Formula & Space group & Case & measured & Theory & Calculated bandgap energy [eV] \\
\hline
zinc-blende AsGa & - & (110) surface, slab thickness = 8.0 Å & bulk AsGa (cubic, F-43m): band gap 1.42 eV (direct) & HSE06 & 1.67 \\
SSeW & P$\bar{3}$m1 & 2D sheet, 1L & SSeW (P3m1): optical gap 1.84 eV (film, 1 layer, photoluminescence band centre) & PBE+D3(BJ) & 1.79 \\
gamma-GaSe & - & 2D sheet, 1L & GaSe (R3m): band gap 2.3 eV (film, doped, 3 layers, 77 K, Scanning tunnelling spectroscopy) & PBE+D3(BJ) & 2.06 \\
HfSiO4 & Cmmm & - & HfSiO4 (amorphous): band gap 6.0 eV & PBEsol & 1.77 \\
wurtzite SiGe & P63mc & (11-20) surface, 11.9 Å film, hydrogen-capped & Si0.5Ge0.5 (alloy, amorphous): optical gap 1.45 eV (film, hydrogenated a-Si,Ge:H, about 50 at.% Ge, glow discharge, Tauc plot) & PBE & 1.16 \\
CuI & P3m1 & 2D sheet, 3-layer & bulk CuI (F-43m): band gap 3.1 eV (approximate value) & HSE06 & 3.08 \\
O$_{4}$TiZr & Pmn2$_{1}$ & (100) surface, slab thickness = 3.9 Å & bulk O4TiZr (alloy, Pbcn): band gap 3.65 eV (diffuse reflectance at room temperature) & HSE06 & 5.90 \\
Ga$_{2}$SSe & - & 2D sheet & - & PBEsol & 2.32 \\
C$_{2}$GeSi$_{4}$Sn & Pm & - & - & PBE & 0.24 \\
Al$_{2}$B$_{3}$InN$_{6}$ & Cm & - & - & r²SCAN & 2.88 \\
ClCs & - & (001) slab, ca. 14 Å thick, outermost cesium exchanged for silver & - & HSE06 & 3.56 \\
CK & Immm & - & - & r²SCAN & 3.51 \\
rock-salt CHf & Fm$\bar{3}$m & (001) surface, slab thickness = 9.3 Å & - & PBE+SOC & 0.00 \\
Ge$_{2}$N$_{4}$Si & P2$_{1}$/m & (010) surface, slab thickness = 7.6 Å & - & r²SCAN & 1.32 \\
MoO$_{10}$VW$_{2}$ & Cm & - & - & optB88-vdW & 0.00 \\
cuprite Cu$_{2}$O & - & (111) surface, slab thickness = 9.8 Å & bulk Cu2O (Pn-3m): band gap 2.0 eV (0 K) & HSE03 & 1.64 \\